Experimentally, CsI (Pm-3m) has a highest zone-centre phonon of 63.7 cm⁻¹ (give or take 1.7). Calculations on rock-salt CsI with DFT-LDA (remark: without LO-TO splitting) yield a highest optical phonon frequency at Γ of 72 1/cm. Calculations on LiCoTe2 [R-3m] with SCAN yield an average DOS within approximately ±0.2 eV of the Fermi level of 0.221 states/eV per atom and an average electron speed at the Fermi level of 2.927 10⁵ m/s. Calculations on trigonal Al2PAs [P3m1, #156] with HSE yield a calculated minimum direct band gap of 2.716 eV. With r²SCAN, we obtain for tetragonal TaCu3S4 [I-42m, #121] (remark: doubtful) a directionally averaged hole effective mass (harmonic mean) of 1.915 mₑ. With GGA-PBEsol, we obtain for Hg2ZnTe3 [P3m1] a second-order elastic constant C44 of 14.73 GPa, an isotropic Poisson ratio (VRH) of 0.336, a v_L (polycrystal) of 2.998 km/s, a transverse elastic wave velocity in the polycrystal of 1.490 km/s and a Debye temperature derived from elastic moduli of 156.3 K. With GGA-PBEsol, we obtain for MgZnSSe [P3m1] (at 3 GPa) a calculated minimum direct band gap of 1.758 eV. With GGA-PBEsol, we obtain for trigonal AlScN2 [P3m1, #156] (biaxially strained by +2.4% in the (0001) plane) a strain perpendicular to the (0001) plane of -4.765 %. When unstrained CdTe (zincblende, F-43m) is measured, the electron mass is 0.096 m_e (298 K). Calculations on CdTe (-3% uniaxial deformation along [111], cell otherwise fixed) with GGA-PBEsol yield an average electron effective mass of 0.06 mₑ. Calculations on tetragonal ZnSr2P2 [I4/mmm, #139] with GGA-PBEsol yield a second-order elastic constant C44 of -2.38 GPa. With r²SCAN, we obtain for RbYS2 [R-3m] (remark: doubtful: it includes the strain energy of another functional's geometry) a formation energy of -2.2 eV/atom. Calculations on beta-NaN3 (uniaxially strained by +2% along [11-20]) with GGA-PBEsol yield a wavenumber of the lowest-lying optical phonon at the Brillouin zone centre (negative if imaginary) of 121.8 1/cm. Calculations on tetragonal Al3Co [P4/mmm, #123] with GGA-PBEsol yield an average DOS within approximately ±0.2 eV of the Fermi level of 0.456 states/eV per atom, an average electron speed at the Fermi level of 5.709 10⁵ m/s, a shear modulus (VRH average) of 35.53 GPa, an E_VRH of 96.46 GPa, a second-order elastic constant C11 of 241.2 GPa and a second-order elastic constant C12 of 61.33 GPa. Experiment gives CdSe (wurtzite, P63mc) at ambient pressure a bulk modulus of 53.7 GPa. Calculations on cubic CdSe [F-43m, #216] (under 3 GPa pressure) with GGA-PBEsol yield an incompressibility of 66 GPa. Experiment gives CaS (oldhamite, cubic, Fm-3m) at ambient pressure a density of 2.59 g/cm³. Experiment gives CaS (rocksalt, Fm-3m) at ambient pressure a = 5.67 Å (298 K). Calculations on rock-salt CaS (under 1 GPa pressure) with GGA-PBEsol yield a cell parameter a of 5.609 Å, a volumetric mass density of 2.715 g/cc, a mean nearest-neighbour distance of 2.805 Å, a minimum first-shell coordination distance d_min of Ca of 2.805 Å, a maximum first-shell bond length around calcium of 2.805 Å and a (V − V_0)/V_0 of -1.566 %. Calculations on antifluorite Li2Te [Fm-3m, #225] (under 3 GPa pressure) with GGA-PBEsol yield a shear modulus (VRH average) of 20.65 GPa, an E_VRH of 52.57 GPa, a second-order elastic constant C11 of 60.06 GPa, a second-order elastic constant C12 of 27.79 GPa and a second-order elastic constant C44 of 24.36 GPa. Experiment gives Li3Sb (Fm-3m) a smallest direct gap of 3.1 eV (film, optical). With SCAN, we obtain for cubic Li3Sb a calculated minimum direct band gap of 2.850 eV. Experiment gives MgGeN2 (Pna21) a band gap of 4.28 eV (film, optical transmittance). Calculations on rhombohedral MgGeN2 [R-3m, #166] with GGA-PBEsol yield a calculated minimum direct band gap of 2.815 eV. When Ag2O (Pn-3m) is measured, the volume is 17.98 Å³/atom (diffraction). Calculations on cubic Ag2O [Pn-3m, #224] with WC yield a V/N of 18 A^3/atom. Calculations on B2 RuTi [Pm-3m, #221] (biaxially strained by +1% in the (001) plane) with MACE-MPA-0 (machine-learned potential) yield an E(ε) − E(0) of 4.157 meV atom⁻¹ and a mean in-plane normal stress in the tension-positive convention of 4.522 GPa. Experiment gives InP (F-43m) a thermal conductivity of 0.68 W/(cm K) (300 K, n-type). Calculations on InP with GGA-PBEsol yield a κ_l,avg (300 K) of 66.50 W/(m·K) and an orientation-averaged phonon thermal conductivity at 300 K for isotopically pure material of 67.25 W/(m·K). Calculations on cubic Rb2Se (biaxially strained by +1.5% in the (001) plane) with r²SCAN yield an E(ε) − E(0) of 1.616 meV atom⁻¹ and a mean in-plane normal stress in the tension-positive convention of 0.408 GPa. Calculations on calcite-type ScBO3 [R-3c] (at 1.5 GPa) with GGA-PBEsol yield a (V − V_0)/V_0 of -0.880 %. Experimentally, TiO2 (anatase, I41/amd) at ambient pressure has a bulk modulus of 179 GPa. Calculations on anatase TiO2 (under 7.5 GPa pressure) with GGA-PBEsol yield an incompressibility of 212 GPa. With DFT-LDA, we obtain for Pb2NH [R-3m] a formation energy of 0.4 eV/atom. Measurements on KCl (rock salt, Fm-3m) find a band gap of 8.7 eV (mostly low-temperature values). With GW (G₀W₀@PBE), we obtain for CsCl-type KCl a calculated minimum direct band gap of 8.149 eV. Calculations on hexagonal GaBNAs [P-6m2, #187] with r2SCAN+rVV10 yield a V/N of 16 A^3/atom. Calculations on cubic RuNbSi [F-43m, #216] with GGA-PBEsol (remark: without LO-TO splitting) yield a highest optical phonon frequency at Γ of 268 1/cm. With revPBE, we obtain for α-Pd3Nb an average DOS within approximately ±0.2 eV of the Fermi level of 0.469 states/eV per atom and an average electron speed at the Fermi level of 4.578 10⁵ m/s. When Mg3Sb2 (P-3m1) at ambient pressure is measured, the volume is 26.18 Å³/atom (diffraction). Calculations on trigonal Mg3Sb2 [P-3m1, #164] (under 1 GPa pressure) with revPBE yield a V/N of 27 A^3/atom. Calculations on AlB2-type MgB2 [P6/mmm] (at 5 GPa) with WC (remark: without LO-TO splitting) yield a highest optical phonon frequency at Γ of 692 1/cm. With r²SCAN, we obtain for AlB2-type ZrB2 a ρλ product along [001] of 24.43 10⁻¹⁶ Ω m². Measurements on Al (Fm-3m) at ambient pressure find a plasma energy of 14.9 eV and a product of resistivity and mean free path of 7.6 10⁻¹⁶ Ω m² (single crystal, by Fuchs' model, residual resistivity against thickness). With GGA-PBEsol, we obtain for Al (under 6 GPa pressure) an average DOS within approximately ±0.2 eV of the Fermi level of 0.373 states/eV per atom, an average electron speed at the Fermi level of 14.68 10⁵ m/s, an isotropically averaged Drude plasma energy of 12.39 eV and a mean ρ_0 × λ over crystal directions of 5.005 10⁻¹⁶ Ω m².